{"formula": "HfTiBN", "sg": "R3m", "xc": "DFT (PBE)", "mean atomic volume [Å^3/atom]": 11.7}
{"formula": "Sr2RuTiO6", "sg": "P4/mmm", "xc": "DFT (PBE)", "mean atomic volume [Å^3/atom]": 12.3}
{"formula": "ordered AlSe0.75S0.25", "sg": "P3m1", "xc": "PBEsol+D3", "mean atomic volume [Å^3/atom]": 23.5}
{"formula": "TiTa8AlC6", "sg": "P-6m2", "case": "-3% uniaxial strain along [11-20]", "xc": "r2SCAN meta-GGA", "mean atomic volume [Å^3/atom]": 12.8}
{"formula": "Cd3Sn5O8", "sg": "P4mm", "xc": "r2SCAN+D3(BJ)", "mean atomic volume [Å^3/atom]": 17.4}
{"formula": "TaNbC", "sg": "P3m1", "case": "biaxially strained by +3% in the (11-20) plane", "xc": "DFT (PBE)", "mean atomic volume [Å^3/atom]": 14.7}
{"formula": "rutile NiF2", "case": "biaxially strained by -2.4% in the (001) plane", "xc": "PET-OMat-S (machine-learned potential)", "mean atomic volume [Å^3/atom]": 11.2, "experiment": "unstrained NiF2 (P42/mnm): volume = 11.11 Å³/atom (diffraction)"}
{"formula": "ScInAl2N4", "sg": "P3m1", "case": "at 3 GPa", "xc": "MACE-MPA-0+D3(BJ) (machine-learned potential)", "mean atomic volume [Å^3/atom]": 12.3}
{"formula": "Pb2SnTiO6", "sg": "P4/mmm", "case": "at 6 GPa", "xc": "PET-MAD-S 1.6 (machine-learned potential)", "mean atomic volume [Å^3/atom]": 12.5}
{"formula": "Ir2NiCoAl8", "sg": "C222", "xc": "DFT (PBE)", "mean atomic volume [Å^3/atom]": 15.3}
{"formula": "MgCo6P4", "sg": "P-6m2", "xc": "r2SCAN meta-GGA", "mean atomic volume [Å^3/atom]": 11.1, "experiment": "volume = 11.62 Å³/atom (diffraction)"}
{"formula": "CdZnSSe", "sg": "P3m1", "case": "uniaxially strained by +2.4% along [0001]", "xc": "DFT (PBEsol)", "mean atomic volume [Å^3/atom]": 23.6}